First-principles data

* ZrS (zirconium monosulfide) [P4/nmm]: r2SCAN+rVV10 magnetic moment 0.00 Bohr magnetons per atom
* GdBeScO4 [Pnma]: r²SCAN E_form -3.45 eV per atom
* BaZrO3 (barium zirconate) [Imma]: r²SCAN calculated minimum direct band gap 3.74 eV; vs experiment: BaZrO3 (cubic perovskite, Pm-3m): smallest direct gap 4.89 eV (UV-visible transmittance)
* Ba6Sb2Te3 [R-3c]: r2SCAN+rVV10 magnetic moment 0.00 Bohr magnetons per atom
* Ba3In2Sn2Br2 [P6_3/mmc]: PBEsol calculated band-gap energy 0.00 eV
* FeSiO3 (ferrous metasilicate) [C2/c]: r2SCAN+U bulk modulus B 83 GPa; vs experiment: bulk modulus 113 GPa (clinoferrosilite, C2/c, single crystal, isothermal, third-order Birch-Murnaghan fit, high-pressure phase extrapolated to zero pressure, high-pressure single-crystal XRD)
* FeAs2 (iron diarsenide) [Pnnm], (101) surface plane, no spin: r²SCAN surface formation energy 1.39 J/m^2
* ordered Cs0.5Na0.5CaReO5 [P2_1/m]: r²SCAN rigidity modulus 15 GPa, tensile modulus 36 GPa